BiYF6 in Fm-3m
functional: optB88-vdW
remark: doubtful
electron effective mass m*: 0.94 m_0

In2Al3GaAs4P2 in Cm
functional: DFT-HSE06
ρ_calc: 4.311 g cm⁻³
avg. NN distance r_NN: 2.467 angstrom
cell parameter a: 21.20 angstrom
unit-cell parameter b: 4.064 angstrom
lattice parameter c: 7.032 angstrom
β (conventional cell): 109.3 degrees

Ca₂SnSe₂S in Imm2, +0.75% (001) biaxial strain
functional: DFT-HSE06
calculated direct gap E_g,dir: 1.844 eV

Y₃PtGa₃Si₂ in P6̄2m
functional: DFT-r2SCAN
E_form: -0.88 eV/atom

ordered Cs₂CaTe₁.₅S₀.₅ in Cm, [001], [010] shear strain component = +4.5%
functional: DFT-r2SCAN
calculated VBM–CBM gap: 2.74 eV

W₂N in R3̄m, P = 8 GPa
functional: DFT-PBEsol
density of states within about 0.2 eV of the Fermi energy: 0.536 states/eV per atom
average electron speed at the Fermi level: 4.166 10⁵ m/s

ordered Cd₀.₅Zn₀.₅S in Pmn2₁
functional: Stillinger-Weber (force field)
mean atomic volume: 22.2 Å³ per atom

LaSn₂Ge₂ in P3̄m1
functional: DFT-r2SCAN
mean atomic volume: 26.9 Å³ per atom

ZnZr₆Sn in P6̄m2
functional: DFT-r2SCAN
density of states within about 0.2 eV of the Fermi energy: 0.782 states/eV per atom

ordered NaAgCl₁.₅Br₀.₅ in P4/mmm
functional: DD-r²SCANH
calculated VBM–CBM gap: 3.81 eV

Sc3Sb2Te in P-3m1
functional: DFT-r2SCAN
mean atomic volume: 25.5 Å³ per atom

ordered In₀.₅Ga₀.₅P₀.₂₅Sb₀.₇₅ in Cm, P = 4.5 GPa
functional: r²SCAN+D3(BJ)
calculated VBM–CBM gap: 0.82 eV

VW₃ in Immm
functional: DFT-r2SCAN
ρ_calc: 16.43 g cm⁻³
avg. NN distance r_NN: 2.697 angstrom
cell parameter a: 3.127 angstrom
unit-cell parameter b: 4.420 angstrom
lattice parameter c: 8.810 angstrom
average distance from the V site to its 8 nearest neighbors: 2.700 angstrom

RuCo₂NiSi₈ in P4/mmm, (001) plane strained biaxially by +3%, remaining dimensions unchanged
functional: mBEEF
density of states within about 0.4 eV of the Fermi energy: 0.377 states/eV per atom

YIr in P6₃/mmc, cell parameters taken from LaIr
functional: DFT-HSE06
average electron speed at the Fermi level: 3.380 10⁵ m/s

CdCuSb2 in Amm2
functional: PET-OMat-S (machine-learned potential)
bulk modulus: 41 GPa

TiZrWN₃ in P6̄
functional: MACE-MPA-0 (machine-learned potential)
remark: without LO-TO splitting
top zone-centre optical mode: 525 cm^-1

hcp Ir, +1.2% (112̄0) biaxial strain
functional: DFT-r2SCAN
mean atomic volume: 14.5 Å³ per atom
lab value: unstrained Ir (Fm-3m): volume 14.15 Å³/atom (diffraction)

GeSi₂ in Imma, -1% (001) biaxial strain
functional: DFT (LDA)
calculated direct gap E_g,dir: 0.846 eV

TaNb₅S₆ in P3̄1m, +3% (0001) biaxial strain
functional: DFT-HSE06
density of states within about 0.4 eV of the Fermi energy: 0.509 states/eV per atom
mean in-plane stress (negative in compression): 9.099 GPa

TaNbWC₂ in P2/m
functional: HSE12s
calculated VBM–CBM gap: 0.00 eV

MgAgCl₃ in R3̄, +1.5% (0001) biaxial strain
functional: DFT-PBEsol
remark: without LO-TO splitting
top zone-centre optical mode: 284 cm^-1

ScMgLa₂ in Pmm2
functional: PET-OMat-S (machine-learned potential)
bulk modulus: 27 GPa

TiAgGa₂ in P4/mmm
functional: DFT-HSE06
single-crystal elastic constant C13: 82.44 GPa
single-crystal elastic constant C33: 178.2 GPa
single-crystal elastic constant C44: 57.64 GPa
ν (Hill average): 0.297
v_L (polycrystal): 4.934 km s⁻¹
transverse sound velocity v_t of the polycrystalline aggregate: 2.652 km s⁻¹